First-principles data

With PBEsol-1/2, we obtain for Ca$_{10}$Ge$_{16}$B$_6$O$_{51}$ (Pba2) (using the r²SCAN-relaxed structure) a theoretical band-gap energy of 4.68 eV. Calculations on Ba$_4$Ag$_3$Ge$_{20}$ (Pm$\bar{3}$n) with vdW-DF-cx yield an a of 10.827 Å. Experimentally, it has a = 10.84 Å (diffraction). With rVV10, we obtain for 211 MAX phase Nb$_2$AlC a compressional wave velocity v$_p$ of 7.17 km s⁻¹, a transverse elastic wave velocity of 4.22 km s⁻¹ and a Θ$_D$ of 565 K. As measured, it has a longitudinal speed of sound of 7.125 km/s (polycrystal, ultrasonic speeds of sound), a transverse speed of sound of 4.306 km/s (polycrystal, ultrasonic speeds of sound) and a Debye temperature of 540 K (polycrystal, calorimetric, low-temperature heat capacity). With LDA, we obtain for LaNiC2 (Amm2) an a of 3.929 Å, a b-axis length of 4.491 Å and a unit-cell parameter c of 5.972 Å. In experiments on it, a = 3.956, b = 4.563, c = 6.204 Å (on the paper's own axes). With PBE+U, we obtain for CdFe$_2$O$_4$ spinel ferrite an a of 8.833 Å. In the lab, CdFe2O4 (Fd-3m) shows a = 8.73 Å (spinel, 293 K). Calculations on langbeinite-type Tl$_2$Cd$_2$(SO$_4$)$_3$ with HSE06+D3 (remark: D3 may have made this false) yield an a of 10.503 Å. Experimentally, Tl2Cd2(SO4)3 (P213) has a = 10.421 Å (295 K, diffraction). With r2SCAN, we obtain for Tl$_2$Hg$_3$Se$_4$ (C2/c) an a of 12.269 Å, a b-axis length of 6.964 Å, a unit-cell parameter c of 13.664 Å and a lattice parameter β of 115.64 °. With HSE06, we obtain for rock-salt NbC (Fm-3m) a Θ$_D$ of 805 K. As measured, NbC (Fm-3m) has a Debye temperature of 742 K (from elastic constants, per gram-atom basis, average or preferred value). With LAK, we obtain for tellurantimony (Sb$_2$Te$_3$) an atomic volume of 36.6 A^3/atom. Experimentally, it has a volume of 31.24 Å³/atom (diffraction). With rev-vdW-DF2, we obtain for monoclinic B2S3 (P21/c) an atomic volume of 19.5 A^3/atom. As measured, it has a volume of 20.04 Å³/atom (diffraction). With HSEsol, we obtain for wurtz-kesterite Li$_2$ZnSnSe$_4$ an atomic volume of 24.2 A^3/atom. Measurements on it find a volume of 24.45 Å³/atom (296 K, diffraction). Calculations on CdI2-type TiCl$_2$ with PBE+D3 yield an atomic volume of 19.1 A^3/atom. With G₀W₀@r²SCAN, we obtain for spinel ZnFe2O4 (Fd-3m) (on the r2SCAN+U structure) a theoretical band-gap energy of 2.38 eV. Experiment gives it a band gap of 1.92 eV (spinel). Calculations on BaTm$_2$CuO$_5$ (Pnma) with r²SCAN+D3 (remark: in its own antiferromagnetic order; 4f moments left out) yield a magnetization M of 0.00 μ_B/atom. Calculations on fluorite-type SrCl2 (Fm-3m) with BEEF-vdW yield an atomic volume of 29.8 A^3/atom. As measured, it has a volume of 28.23 Å³/atom (diffraction). Calculations on fluorite-type AuGa$_2$ with vdW-DF2 yield a bulk elastic modulus of 30 GPa.